tetragonal Fe3Mn2Ni4Pt [P4mm]
functional: DFT (r2SCAN)
density of states within about 0.2 eV of the Fermi level: 0.656 states/eV per atom
spin polarisation near the Fermi level: -55.76 %
largest spin moment on one atom: 3.784 μB

chromium(III) oxychloride, nanosheet, ε_biax = +0.8% in plane
functional: hybrid DFT (HSE06)
calculated band gap: 3.4 eV

tetragonal As4MgSn5 [P-42m]
functional: PET-OMAD-S (machine-learned potential)
volume: 29 Å³/atom

Li2PdH4 [I4/mmm], -3% biaxial strain in the (001) plane
functional: DFT (PBEsol)
volume: 9 Å³/atom

3R-gallium selenide, +0.8% isotropic strain within the (0001) plane
functional: HSE06@PBE
remark: doubtful: the step to a band edge, which was taken from another method's bands, may not hold here
calculated band gap: 1.1 eV
expt.: unstrained GaSe (R3m): band gap 2.0 eV

cubic Cu2Na [Fd-3m]
functional: PET-OMat-S (machine-learned potential)
formation energy: 0.1 eV/atom

monoclinic Al2O6ScY [P21/c], under an applied pressure of 2.5 GPa
functional: DFT (PBEsol)
hole mass (harmonic mean over directions): 1.142 m_e

hexagonal-diamond germanium, under uniaxial strain of -2.25% in the [11-20] direction
functional: GFN1-xTB (tight binding)
volume: 24 Å³/atom
expt.: unstrained Ge (Fd-3m): volume 22.63 Å³/atom (298 K, diffraction)

rock-salt zinc sulfide
functional: rev-vdW-DF2
remark: doubtful
density of states within about 0.2 eV of the Fermi level: 0.133 states/eV per atom

cubic BaCaO6Zr2 [Fm-3m]
functional: DFT (r2SCAN)
lowest optical phonon at the zone centre (negative if imaginary): -191.4 cm⁻¹

monoclinic Cd3STe2 [Cm], +2.4% isotropic strain within the (001) plane
functional: DFT (PBE)
volume: 33 Å³/atom

tetragonal CuS2Sn [P4mm]
functional: MS2
remark: doubtful: it includes the strain energy of another functional's geometry
formation energy: -0.1 eV/atom

CeVO4 [I41/amd]
functional: revPBE
remark: doubtful
density of states within about 0.4 eV of the Fermi level: 0.853 states/eV per atom
spin polarisation near the Fermi level: 87.35 %

trigonal titanium disulfide [P-3m1], constrained to the HfS2 lattice
functional: PBE+D3(BJ)
mean distance to the nearest neighbour: 2.471 Å
mean distance from the Ti site to its 6 nearest neighbours: 2.471 Å

orthorhombic MoSi6W2 [C222], +1.2% isotropic strain within the (100) plane
functional: PET-OMAD-S (machine-learned potential)
volume: 14 Å³/atom

orthorhombic PdPt2Si [Pmc21]
functional: PET-OMAD-S (machine-learned potential)
remark: doubtful: the cell's symmetry or starting geometry may have kept it from a lower structure
volume: 15 Å³/atom

SnSiGe2 [P3m1], +2% biaxial strain in the (0001) plane
functional: DFT-LDA
remark: without LO-TO splitting
highest zone-center phonon: 348 cm-1

WS3 [Pm-3m]
functional: GFN1-xTB (tight binding)
density of states at the Fermi level: 0.479 states/eV per atom
mean Fermi velocity: 2.152 10⁵ m/s
energy relative to the P6/mmm structure: -2.66 meV/atom

Ca2Fe3Ge2 [Pmma]
functional: DFT (PBE)
volume: 19 Å³/atom

trigonal C3GeSi3Sn [P3m1], under an applied pressure of 6 GPa
functional: DFT (PBEsol)
volume: 13 Å³/atom

trigonal AsBiGaP [P3m1]
functional: DFT (PBEsol)
volume: 27 Å³/atom

orthorhombic B2CoFe2Ni [Fmm2]
functional: DFT-LDA
lattice constant a: 4.099 Å
lattice constant b: 6.843 Å
lattice constant c: 7.044 Å
density: 8.435 g/cm³
mean distance to the nearest neighbour: 2.082 Å
shortest distance from Fe to its first shell of neighbours: 2.116 Å

tetragonal CuTa [P4/nmm]
functional: EAM (force field)
remark: doubtful: it relaxed to a cell whose proportions differ from the given one's by over 8%
lowest optical phonon at the zone centre (negative if imaginary): 112.1 cm⁻¹

beta-iron monoboride [Pnma], +2.4% equibiaxial strain in (100), other strain components zero
functional: DFT (PBE)
magnetic moment: 0.6 μB/atom
expt.: unstrained FeB (Pnma): saturation moment per atom 0.56 μB (extrapolated to 0 K)

trigonal CGeSi2 [P3m1], under uniaxial strain of -2.25% in the [0001] direction
functional: GFN1-xTB (tight binding)
volume: 16 Å³/atom

trigonal CdMgO3Zn [P3m1], -3% isotropic strain within the (0001) plane
functional: HSE06@PBE
calculated band gap: 2.7 eV

NaLiNb2S6 [R32]
functional: DFT (PBEsol)
volume: 20 Å³/atom

monoclinic rhodium silicide [P21/c], under uniaxial strain of -2.4% in the [001] direction
functional: DFT (PBE)
longest distance from Si to its first shell of neighbours: 2.832 Å
mean transverse strain: 0.493 %

monoclinic Cd2MgO6Zn3 [Cm]
functional: HSE06@PBE
calculated band gap: 2.1 eV

rhombohedral CoCu2Ni2 [R3m]
functional: DFT (PBE)
volume: 11 Å³/atom

rhombohedral AlGaN2 [R3m]
functional: PET-OMat-S (machine-learned potential)
shear modulus (Hill average): 114.9 GPa
Young's modulus (Hill average): 284.1 GPa
elastic constant C11: 365.3 GPa
elastic constant C12: 103.0 GPa
elastic constant C13: 71.83 GPa
elastic constant C33: 394.9 GPa

ZrSnSe3Te, sheet, +3% biaxial strain in its plane
functional: DFT (PBEsol)
remark: doubtful
work function: 5.6 eV